Simulation summary

With rev-vdW-DF2, we obtain for Cs3Au3P2 [R-3m] (+2.25% uniaxial strain along [11-20]) a calculated minimum direct band gap of 1.253 eV. Calculations on FrKTiCl6 [F-43m] with r²SCAN yield a calculated minimum direct band gap of 2.539 eV. Calculations on AgAlSTe [I212121] with GW (G0W0@HSE06) yield a calculated minimum direct band gap of 2.425 eV. Calculations on FrK2F3 [P-3m1] (uniaxial strain ε = +2.4% along [0001]) with HSE yield a calculated minimum direct band gap of 7.109 eV, a strain energy of 1.282 meV/atom and a longitudinal stress in uniaxial tension (+) or compression (−) of 0.777 GPa. With HSE, we obtain for cubic indium mononitride a calculated minimum direct band gap of 0.539 eV. As measured, it has a band gap of 0.61 eV (zincblende, direct). With HSE, we obtain for calcium pyrovanadate [P-1] (uniaxial strain ε = +1.5% along [010]) a calculated minimum direct band gap of 4.578 eV. Experiment gives unstrained Ca2V2O7 (P-1) a band gap of 2.67 eV (powder, UV-visible absorption edge). With HSE, we obtain for Bi2ZrO5 [Cmc21] a calculated minimum direct band gap of 3.874 eV. With optB88-vdW, we obtain for AlSb [F-43m] a calculated minimum direct band gap of 1.379 eV. As measured, it has a smallest direct gap of 2.22 eV. With HSE, we obtain for Bi2GeO5 [Cmc21] (biaxially strained by +3% in the (001) plane) a calculated minimum direct band gap of 3.836 eV. In experiments on Bi2GeO5 (orthorhombic, Cmc21), the optical gap is 3.35 eV (powder, nanostructure, from absorption edge near 370 nm, nanosheet microflowers, UV-vis diffuse reflectance). With HSE, we obtain for magnesium monosulfide [P63mc] (P = 10 GPa) a calculated minimum direct band gap of 5.235 eV. Calculations on InGa3P4 [Pm] with GW (G0W0@r2SCAN) yield a calculated minimum direct band gap of 1.981 eV. Calculations on Ga2S2Te [Cc] (uniaxial strain ε = -3% along [100]) with GW (G0W0@PBEsol) yield a calculated minimum direct band gap of 2.718 eV. With DFT-LDA, we obtain for Ca2Cu4Te3Se [Cm] (at 1.5 GPa) a calculated minimum direct band gap of 0.519 eV. With vdW-DF-cx, we obtain for tin dichloride [C2/m] a calculated minimum direct band gap of 2.252 eV. When SnCl2 (Pnma) is measured, the band gap is 3.9 eV (300 K, diffuse reflectance). Calculations on ZnGa4P4S [R3m] (cell parameters taken from CdGa4P4S) with GGA-PBEsol yield a calculated minimum direct band gap of 1.268 eV. Calculations on Pb4SSe2Te [R3m] with DD-r2SCANH yield a calculated minimum direct band gap of 0.969 eV. Calculations on Li2TlBiO4 [I-42m] with HISS+SOC yield a calculated minimum direct band gap of 2.629 eV, a directional harmonic mean hole mass ⟨1/mh*⟩⁻¹ of 0.860 mₑ, a single-crystal elastic constant C11 of 190.0 GPa, a single-crystal elastic constant C12 of 69.23 GPa, a single-crystal elastic constant C13 of 58.69 GPa and a single-crystal elastic constant C33 of 48.97 GPa. Calculations on aluminium monotelluride [R-3m] (+1.5% (0001) biaxial strain, out-of-plane dimension fixed) with HSE06+D3(BJ) yield a calculated minimum direct band gap of 1.892 eV. Calculations on SnGe5Si2 [I-4] with HISS yield a calculated minimum direct band gap of 1.260 eV. Calculations on Ga4AlN5 [I-4m2] with DD-r2SCANH yield a calculated minimum direct band gap of 3.998 eV. When Al0.2Ga0.8N (alloy, wurtzite, P63mc) is measured, the band gap is 3.88 eV (film, 295 K, optical transmission). Calculations on rhombohedral diantimony tritelluride [R-3m] (uniaxial strain ε = -0.8% along [1-100]) with r2SCAN0+SOC yield a calculated minimum direct band gap of 0.514 eV. Calculations on CdZn7Se2Te6 [Pmm2] (-1.6% biaxial strain in the (010) plane) with DFT-LDA yield a calculated minimum direct band gap of 0.682 eV. With HSE, we obtain for InAl4BiSb4 [Cm] a calculated minimum direct band gap of 1.388 eV. Calculations on MgSc2SnN4 [I-42m] with HSE12s yield a calculated minimum direct band gap of 3.927 eV, a directional harmonic mean hole mass ⟨1/mh*⟩⁻¹ of 1.523 mₑ, a Hill-averaged shear modulus GH of 55.80 GPa, a VRH-averaged elastic modulus E of 148.4 GPa, a single-crystal elastic constant C11 of 183.4 GPa and a single-crystal elastic constant C12 of 125.7 GPa. Calculations on Cs2SrSnTe4 [I-42m] (cell parameters taken from Rb2SrSnTe4) with HSE12s yield a calculated minimum direct band gap of 2.123 eV. With HSE06+D3(BJ), we obtain for La2In2Se5S [Cm] a calculated minimum direct band gap of 1.163 eV and a directional harmonic mean hole mass ⟨1/mh*⟩⁻¹ of 0.590 mₑ. With r2SCAN+D3(BJ)-ATM, we obtain for CaC2-type barium dioxide (uniaxial strain ε = +0.75% along [001]) a calculated minimum direct band gap of 2.734 eV. With r2SCAN50, we obtain for GeSiC2 [R3m] a calculated minimum direct band gap of 5.440 eV. Calculations on Na3AuSe2 [R-3c] (cell parameters taken from Na3AuS2) with HSE yield a calculated minimum direct band gap of 3.630 eV. Calculations on Zn2HgAsI3 [Pm] with DFT-LDA yield a calculated minimum direct band gap of 0.686 eV. With HSE, we obtain for KCaScF6 [P-6] a calculated minimum direct band gap of 8.548 eV. Calculations on In3AlP2Sb2 [Pmm2] with HSE yield a calculated minimum direct band gap of 0.729 eV and a directional harmonic mean hole mass ⟨1/mh*⟩⁻¹ of 0.136 mₑ.